First-principles data

Ge3Si2Sn in P3m1, trigonal, uniaxial strain ∥ [0001]: -1% | SevenNet-l3i5 (machine-learned potential) | volume 24 Å³/atom
Pb3Zr2HfO9 in Pm | PBEsol | volume 14 Å³/atom
Ge2NbSi2Ti3 in Pmmm, orthorhombic, external pressure of 5 GPa | PET-OMat-S (machine-learned potential) | volume 15 Å³/atom
KBaI3 in P4/mbm | PET-OMat-S+D3(BJ) (machine-learned potential) | volume 53 Å³/atom
TaNbC2 in P-6, +0.8% biaxial strain in the (0001) plane | PET-OMat-S (machine-learned potential) | volume 12 Å³/atom
Ca-Pd compound CaPd5 in P6/mmm, hexagonal | CHGNet 0.3.0 (machine-learned potential) | volume 19 Å³/atom [observed: volume = 16.15 Å³/atom (diffraction)]
OsPSb in Pmn2_1, orthorhombic | PET-MAD-S 1.6 (machine-learned potential) | volume 18 Å³/atom
SbTe in Fm-3m, cubic | PBEsol | volume 30 Å³/atom
T2-B2SiV5, uniaxial strain ∥ [110]: +2% | r²SCAN | volume 11 Å³/atom [observed: unstrained B2SiV5 (I4/mcm): volume = 11.38 Å³/atom (diffraction)]
C2HfN2Nb2Ti in P3m1, trigonal, uniaxial strain ∥ [11-20]: +2% | AM05 | volume 11 Å³/atom
CdZnW2O8 in P2, -1.2% uniaxial strain along [100] | PET-MAD-S 1.6 (machine-learned potential) | volume 12 Å³/atom
ErNbMo4 in F-43m, -1% uniaxial strain along [110] | SevenNet-l3i5 (machine-learned potential) | volume 18 Å³/atom
Ge2SbV in R3m, rhombohedral | PBE | volume 20 Å³/atom
BaAl2SnO6 in R32, at 5 GPa | rigid-ion Morse (force field) | volume 11 Å³/atom
SSb2SeTe in R3m, rhombohedral, +0.75% (0001) biaxial strain | rVV10 | volume 29 Å³/atom
tungsten zirconium selenide (WZrSe4) in P-6m2, hexagonal | optB88-vdW | volume 24 Å³/atom
Pd-Ni compound PdNi2 in P6_3/mmc, hexagonal, external pressure of 7.5 GPa | PET-OMat-S (machine-learned potential) | volume 12 Å³/atom
iron selenide (FeSe) in P6_3/mmc, hexagonal | SevenNet-0 (machine-learned potential) | volume 16 Å³/atom [observed: volume = 17.02 Å³/atom (diffraction)]
cubic strontium titanate | AM05 | volume 12 Å³/atom [observed: volume = 11.91 Å³/atom (diffraction)]
Ru-Rh-Co compound RuRhCo2 in C2/m, monoclinic, +2% (100) biaxial strain | PBE | volume 13 Å³/atom
copper(II) selenide (CuSe) in P4/nmm, tetragonal, uniaxial strain ∥ [110]: +0.8% | PBE+D3(BJ) | volume 18 Å³/atom [observed: unstrained CuSe (P63/mmc): volume = 19.31 Å³/atom (diffraction)]
YScN2 in P4/mmm | r²SCAN | volume 13 Å³/atom
GeHf4O16Si2Ti in P-4m2, tetragonal | PET-OMat-S (machine-learned potential) | volume 12 Å³/atom
silica (SiO2) in P2_13, cubic | PET-OMAD-S+D3(BJ) (machine-learned potential) | volume 14 Å³/atom [observed: volume = 15.29 Å³/atom (diffraction)]